Q: What does r²SCAN give for a (11-20)-oriented film of CdZn3S4 (cadmium zinc sulfide) (roughly 8 angstroms thick, using the ordered phase's crystallographic axes, outermost sulfur atoms replaced by selenium)?
A: The electron affinity χ is 3.65 eV.

Task: estimate the PBE+D3(BJ)-ATM result for the (11-20) surface of wurtzite AlAs (P63mc) (12.0 Å film).
Answer: electron affinity χ 3.83 eV
Experimentally, AlAs (F-43m) has an electron affinity of 3.5 eV (300 K).

Task: estimate the RPBE result for CuPt-ordered In2AsSb(11-20) surface (8.9 Å thick film).
Answer: electron affinity χ 3.84 eV

Task: estimate the r2SCAN+D3(BJ) result for a free-standing 2D crystal of trigonal ScAgP2S6 (P-31c) (number of layers: 2).
Answer: electron affinity χ 4.11 eV

Task: estimate the r²SCAN result for orthorhombic Cd3SeS2(110) surface (Cmc21) (12.6 Å thick film).
Answer: electron affinity χ 4.30 eV

Q: What does GGA-PBEsol give for monoclinic SnGeO4(010) surface (P21/c) (9.4 Å thick film)?
A: The electron affinity χ is 6.56 eV.

Task: estimate the GGA-PBE result for quartz-type GeO2(0001) surface (7.6 Å thick film).
Answer: electron affinity χ 5.75 eV

Q: What does GGA-PBEsol give for matlockite-type SrFBr(100) surface (P4/nmm) (10.4 Å thick film)?
A: The electron affinity χ is 1.56 eV.

Task: estimate the r2SCAN+D3(BJ) result for a free-standing 2D crystal of monoclinic Sn2SSe2Te (Pm) (1L) (remark: doubtful).
Answer: electron affinity χ 5.47 eV

Task: estimate the revPBE+D3(BJ) result for a free-standing 2D crystal of α-SnO (P4/nmm) (number of layers: 3).
Answer: electron affinity χ 3.70 eV
As measured, SnO (P4/nmm) has an electron affinity of 3.8 eV (printed film about 4 nm thick, UPS).

Q: What does r²SCAN give for orthorhombic BiSeI(010) surface (Pnma) (8.5 Å thick film)?
A: The electron affinity χ is 3.91 eV.
Experiment gives BiSeI (Pnma) an electron affinity of 4.1 eV (film, UPS ionisation energy minus the measured optical gap).

Q: What does optB86b-vdW give for the (11-20) surface of InGaMgO4 (R3m) (8.3 Å film)?
A: The electron affinity χ is 4.17 eV.

Q: What does GGA-PBE give for rhombohedral InAlAsBi(11-20) surface (R3m) (20.1 Å thick film)?
A: The electron affinity χ is 4.36 eV.

Task: estimate the DFT-LDA result for the (001) surface of stishovite (SiO2) (6.7 Å thick film).
Answer: electron affinity χ 4.48 eV
Experimentally, SiO2 (amorphous) has an electron affinity of 0.9 eV (300 K, approximate).

Q: What does r²SCAN give for the (010) surface of monoclinic HfTiSe4 (hafnium titanium selenide) (Pc) (19.4 Å thick film)?
A: The electron affinity χ is 5.50 eV.

Q: What does revPBE give for trigonal MoSi3C4(11-20) surface (P3m1) (4.6 Å thick film)?
A: The electron affinity χ is 4.71 eV.

Q: What does HSE06@PBE give for tetragonal SiGe5(100) surface (I-4m2) (4.0 Å slab, dangling bonds saturated with H)?
A: The electron affinity χ is 2.55 eV.

Task: estimate the DFT-LDA result for a free-standing 2D crystal of SnPt3S2Se6 (remark: doubtful).
Answer: electron affinity χ 4.92 eV

Q: What does DFT-LDA give for a free-standing 2D crystal of tetragonal PbSnO2 (lead tin oxide) (P4mm) (1L) (remark: doubtful)?
A: The electron affinity χ is 3.03 eV.

Q: What does GGA-PBEsol give for the (11-20) surface of rhombohedral Sr2N (strontium nitride) (R-3m) (7.6 Å thick film)?
A: The electron affinity χ is 2.06 eV.

Q: What does r2SCAN+D3(BJ)-ATM give for the (110) surface of orthorhombic Ga2AlSb3 (gallium aluminum antimonide) (C2221) (5.8 Å thick film)?
A: The electron affinity χ is 4.10 eV.

Q: What does DFT-LDA give for a sheet of Ga4Te2SeS (Cm) (2 layers) (remark: doubtful)?
A: The electron affinity χ is 4.30 eV.

Q: What does r²SCAN give for a free-standing 2D crystal of orthorhombic BAs (Fmm2) (1L)?
A: The electron affinity χ is 4.15 eV.

Q: What does HSE03 give for the (001) surface of YbTe (Fm-3m) (12.5 Å film) (remark: 4f levels left out)?
A: The electron affinity χ is 3.02 eV.